DFT results

formula  symmetry  system  method  result  experiment
tetragonal CrKCs₂Cl₅  No. 140  -  PBE  density 2.73 g/cm³; cohesive energy 3.12 eV/atom  -
trigonal B₂O₃ (diboron trioxide)  No. 145  -  HSE06  volume 7.3 Å³/atom  B2O3 (P3121): volume = 9.05 Å³/atom (diffraction)
CaPd5  P6/mmm  -  r2SCAN  formation energy -0.37 eV/atom  -
rhombohedral SnNiTe₂  No. 166  -  LDA  volume 22.6 Å³/atom  -
monoclinic Mn₇Li₁₅SbO₂₄  No. 5  -  r²SCAN+U  density 4.09 g/cm³  -
trigonal Mg₃La₂N₄  No. 164  -  r2SCAN  magnetic moment 0.00 μB/atom  -
ZnMn4O5  I-4m2  -  r²SCAN+U  calculated band gap 1.03 eV  -
hexagonal Nb₄OsN₃H₂  No. 187  NM calculation  r2SCAN  formation energy -0.71 eV/atom  -
tetragonal TlAlF₄ (thallium tetrafluoroaluminate)  No. 140  -  r2SCAN  volume 13.7 Å³/atom  volume = 14.11 Å³/atom (diffraction)
orthorhombic Sc₂YLuO₆  No. 31  -  r2SCAN  magnetic moment 0.00 μB/atom  -
rhombohedral EuBiB₂O₆  No. 148  -  the free ion's multiplets  free f ion's effective moment at 300 K 3.1 μB  -
Ge2Te3  R3  -  r²SCAN+rVV10  magnetic moment 0.00 μB/atom  -
tetragonal AgMnBaAs₂  No. 119  -  r2SCAN  calculated band gap 0.00 eV  -
trigonal ThAc₂O₄Br₂  No. 164  -  r²SCAN+rVV10  density 7.56 g/cm³; energy above competing phases 145 meV/atom; cohesive energy 6.66 eV/atom  -
Tl2Sn3Se4  Cm  -  r2SCAN  formation energy -0.42 eV/atom  -
rhombohedral NaYO₂ (sodium yttrium oxide)  No. 160  -  HSE06  volume 13.9 Å³/atom  NaYO2 (C2/c): volume = 13.62 Å³/atom (diffraction)
tetragonal ordered Ba₀.₅Sr₀.₅Be₂As₂  No. 123  -  HSE06  calculated band gap 0.73 eV  -
MnFeScO4  Imma  -  r2SCAN  volume 11.5 Å³/atom  -
rhombohedral CuCN (copper cyanide)  No. 160  -  HSE06  formation energy 0.32 eV/atom  CuCN (phase not stated): formation enthalpy = 95 kJ/mol (298 K)
Ca2C3  I4/mmm  -  HSE06  calculated band gap 0.87 eV  -
triclinic LiGaPO₄F  No. 2  -  r2SCAN  calculated band gap 5.44 eV  -
thiospinel Rh₂CoS₄  -  transition: Néel  r²SCAN fit to orders, mean field  mean-field Néel temperature by the fit to orders 421 K  -
cubic BeSc  No. 221  -  r2SCAN  magnetic moment 0.00 μB/atom  -
rhombohedral Os₂TiZnBa₄O₁₂  No. 166  -  r2SCAN  largest atomic moment 1.22 μB; magnetisation 0.00 T; lead of parallel spins over the best other order -76 meV per magnetic atom  -